ordered Rb0.75Li0.25Ge (space group #62) was studied in PET-OMat-S+D3(BJ) (machine-learned potential) (remark: without LO-TO splitting), where its top optical phonon equals 459 cm-1.
Al2TeSe (space group P63mc) was studied in rev-vdW-DF2, where its lowest optical phonon at the zone centre (negative if imaginary) equals 19.01 cm⁻¹.
Within PBE+D4, β-silicon carbide (biaxial ε∥ = +1.5%, (110) plane) is found to have a volume of 10.5 Å³/atom. Measurements on unstrained SiC (F-43m) find a volume of 10.35 Å³/atom (diffraction).
Within r2SCAN, the Ru-Co compound Ru3Co (space group #25) is found to have a volume of 12.9 Å³/atom.
Within PBE, a sheet of gallium selenide (GaSe) (remark: without LO-TO splitting) is found to have a top optical phonon of 294 cm-1.
Within LDA, willemite-II Si3N4 (space group I-43d) (remark: doubtful: it includes the strain energy of another functional's geometry) is found to have an energy of formation of -1.40 eV/atom. In experiments on Si3N4 (P63), the formation enthalpy is -828 kJ/mol (powder, 298.15 K, fluorine combustion calorimetry).
Within PBE+U, cubic spinel cobalt ferrite is found to have a lattice constant a of 8.516 Å. When it is measured, a = 8.38 Å.
Within PBE, ordered ZrCoSb0.75P0.25 (space group #215) (remark: doubtful) is found to have a mean electronic relative permittivity of 18.67 and a long-wavelength refractive index (mean over directions) of 4.321.
vacancy-ordered double perovskite cesium tin(IV) chloride was studied in LDA, where its volume equals 27.8 Å³/atom. When it is measured, the volume is 30.77 Å³/atom (diffraction).
Within rVV10, TaV4Si3 (tantalum vanadium silicide) (space group #140) is found to have a density of states within about 0.4 eV of the Fermi level of 0.765 states/eV per atom.
Within rev-vdW-DF2, AlB2N3 (space group Fmm2) (at 1 GPa) is found to have a longest distance from B to its first shell of neighbours of 1.514 Å and a change in volume of -3.227 %.
Within PBE, A15 V3Ga (space group Pm-3n) is found to have a lattice constant a of 4.787 Å, a density of 6.738 g/cm³, a mean distance to the nearest neighbour of 2.464 Å, a shortest distance from V to its first shell of neighbours of 2.393 Å and a longest distance from V to its first shell of neighbours of 2.931 Å. In the lab, it shows a = 4.821 Å (SiCr3 type) and a density of 6.64 g/cm³ (x-ray lattice parameters).